Computed values

Task: estimate the r2SCAN result for NiCuGa₄ (I4/mcm, tetragonal).
Answer: volume 15 Å³/atom

Task: estimate the r2SCAN result for SrCu3Ga2 (Cmcm).
Answer: volume 18 Å³/atom

Q: What does r2SCAN give for LiRh (Pm3̄m, cubic)?
A: The volume is 12 Å³/atom.

Task: estimate the r2SCAN+rVV10 result for ordered ScSe₀.₇₅S₀.₂₅ (Pm3̄m, cubic) (treated as non-magnetic).
Answer: volume 20 Å³/atom

Task: estimate the HSE06+D3 result for beta-SnS.
Answer: volume 23 Å³/atom
In experiments on SnS (Pnma), the volume is 24.54 Å³/atom (diffraction).

Task: estimate the r2SCAN result for half-Heusler HfIrSb.
Answer: volume 21 Å³/atom

Task: estimate the r2SCAN result for Y₄Te₂Se (R3̄m, rhombohedral).
Answer: volume 29 Å³/atom

Q: What does r2SCAN give for Sc₆Ir₅Zn (Immm, orthorhombic)?
A: The volume is 17 Å³/atom.

Task: estimate the r2SCAN result for MgInF₅ (C2/c, monoclinic).
Answer: volume 14 Å³/atom

Q: What does r2SCAN give for Ag₂Ti₄O₉ (C2/m, monoclinic)?
A: The volume is 12 Å³/atom.

Q: What does r2SCAN+rVV10 give for NbTeSe (R3m, rhombohedral)?
A: The volume is 25 Å³/atom.

Q: What does rev-vdW-DF2 give for PtGa₈Ge₃Br₃₂ (C2/m, monoclinic)?
A: The volume is 32 Å³/atom.